DFT results

When trigonal ZrSSe in P3m1 is calculated with DFT-LDA (remark: doubtful: the gap is so narrow that the bands may be inverted), the hole effective mass (harmonic mean over directions) is 0.349 m₀.
When trigonal cadmium mercury zinc telluride (Cd$_{2}$HgZnTe$_{4}$) in P3m1 (ordering with P3m1 symmetry, 30% of pairs unlike) is calculated with LAK (remark: doubtful: it includes the strain energy of another functional's geometry), the E$_{form}$ is -0.43 eV atom⁻¹.
We ran DFT-LDA on orthorhombic lead tin niobium oxide (Pb$_{4}$Sn$_{2}$Nb$_{2}$O$_{13}$) in Imm2 and found that its electron band mass is 0.35 m₀.
When orthorhombic ZrSi$_{3}$O$_{8}$ in Fmm2 is calculated with DFT (PBEsol), the a-axis lattice constant is 5.464 Å, the b lattice parameter is 12.97 Å, the unit-cell edge length c is 13.97 Å, the mass density is 2.036 g/cm³ and the average nearest-neighbor distance is 1.645 Å.
We ran PET-MAD-S 1.6 (machine-learned potential) on orthorhombic silver copper tantalum sulfide (AgCuTa$_{2}$S$_{6}$) in Cmmm and found that its cell volume per atom is 20.0 Å³ per atom.
Experimentally, unstrained RuAs2 (Pnnm) has an optical gap of 0.8 eV (300 K, direct, approximate). When löllingite-type ruthenium diarsenide (under uniaxial strain of +1% in the [010] direction) is calculated with HSE06@PBE (remark: doubtful: the k-points may have missed a band edge, or a crossing of bands), the calculated band gap E$_{g}$ is 1.06 eV.
Measurements on LiBF4 (P3121) find a formation enthalpy of -1838.4 kJ/mol (298 K). When LiBF4 in Cmcm is calculated with DFT (r2SCAN), the E$_{form}$ is -3.17 eV atom⁻¹.
When W3ReSe2Te6 in Pm is calculated with optB88-vdW, the cell volume per atom is 26.4 Å³ per atom.
We ran DFT (PBE) on tetragonal silver manganese arsenide (AgMnAs) in P4/nmm and found that its largest local magnetic moment (spin contribution) is 3.609 μB.
We ran MACE-MPA-0+D3(BJ) (machine-learned potential) on Hf2SSe3 in P3m1 (-1.5% biaxial strain in the (0001) plane, other dimensions held) (remark: without LO-TO splitting) and found that its highest-frequency Γ mode without LO–TO splitting is 315 cm^-1.
Experiment gives Au (Fm-3m) a volume of 16.88 Å³/atom (293 K, diffraction). We ran DFT (PBE) on fcc gold and found that its cell volume per atom is 18.2 Å³ per atom.
Measurements on PtS2 (P-3m1) find a highest zone-centre phonon of 343 cm⁻¹ (film, Raman). When trigonal platinum(IV) sulfide (PtS$_{2}$) in P$\bar{3}$m1 is calculated with r2SCAN+rVV10 (remark: doubtful: it relaxed to a cell whose proportions differ from the given one's by over 8%; without LO-TO splitting), the highest-frequency Γ mode without LO–TO splitting is 343 cm^-1.